First-principles data

Calculations on TiNbGaC in Pm, #6 with PET-MAD-S 1.6 (machine-learned potential) yield a volume of 13.9 Å³ per atom.
With rev-vdW-DF2, we obtain for HgClI in P21/m a volume of 34.4 Å³ per atom.
Calculations on ordered NiGe₀.₅Si₀.₅ in Pmc2₁, #26 with r²SCAN yield a volume of 12.6 Å³ per atom.
Calculations on Ti4Al3 in P6/mmm (-1% uniaxial strain along [11-20]) with r²SCAN yield a volume of 16.1 Å³ per atom.
Calculations on C14H14I2N2OZn in P-1 with rVV10 yield a volume of 12.3 Å³ per atom.
With r²SCAN, we obtain for CdZn7O8 in P3m1 a volume of 12.4 Å³ per atom.
Calculations on CuHg2InS4 in Cm (-2.4% biaxial strain in the (100) plane) with vdW-DF-C09 yield a volume of 22.1 Å³ per atom.
Calculations on NiPt in P2/m, #10 with MEAM (force field) yield a volume of 13.0 Å³ per atom.
Calculations on Bi₂S₃ in P2₁/c, #14 with r²SCAN+D3(BJ) yield a volume of 25.4 Å³ per atom. Measurements on Bi2S3 (Pnma) find a volume of 24.91 Å³/atom (diffraction).
With PET-MAD-S 1.6 (machine-learned potential), we obtain for Hf₂TiSiO₈ in P2/m, #10 a volume of 10.8 Å³ per atom.
With r²SCAN, we obtain for Li₈Ag in I4/mmm, #139 a volume of 18.2 Å³ per atom.
With r²SCAN, we obtain for NbCr₃Al₂C₂ in P3m1, #156 (-3% biaxial strain in the (0001) plane) a volume of 11.4 Å³ per atom.
Calculations on Ta₂WMo₆ in C2/m, #12 (+2% uniaxial strain along [001]) with EAM (force field) yield a volume of 16.2 Å³ per atom.
Calculations on HfZr₅C₆ in C2/m, #12 (+2.25% biaxial strain in the (100) plane) with PET-OMAD-S (machine-learned potential) yield a volume of 13.0 Å³ per atom.
With r²SCAN+rVV10, we obtain for NbCu₂CoAl₂ in Pmma, #51 (-1% uniaxial strain along [010]) a volume of 12.9 Å³ per atom.
Calculations on Pt₄Ni₃PdAu₄In₄ in I4mm, #107 with r²SCAN yield a volume of 16.0 Å³ per atom.
With r²SCAN, we obtain for FeNi₂Au in R3̄m, #166 (+0.75% biaxial strain in the (0001) plane) a volume of 13.1 Å³ per atom.
Calculations on CoAg in R3̄m, #166 (-0.8% biaxial strain in the (0001) plane) with SevenNet-0 (machine-learned potential) yield a volume of 14.4 Å³ per atom.
Calculations on Pt₂In₃ in P3̄m1, #164 (-1.5% uniaxial strain along [0001]) with vdW-DF-cx yield a volume of 20.3 Å³ per atom.
Calculations on MoCr₄In in F4̄3m, #216 with HSE06 yield a volume of 13.2 Å³ per atom.
With r²SCAN+D3(BJ), we obtain for Sn in Cmcm, #63 (+3% biaxial strain in the (001) plane) a volume of 39.1 Å³ per atom. When unstrained Sn (I41/amd) is measured, the volume is 27.05 Å³/atom (diffraction).
With PBEsol, we obtain for NiIrGe₂ in P2₁/c, #14 (-0.75% biaxial strain in the (001) plane) a volume of 14.2 Å³ per atom.
Calculations on GeBi₂Se₂Te₂ in R3̄m, #166 (at 2 GPa) with r²SCAN yield a volume of 27.5 Å³ per atom.
Calculations on HgTe in P6422 with HSE06 yield a volume of 31.6 Å³ per atom. As measured, HgTe (F-43m) has a volume of 33.85 Å³/atom (diffraction).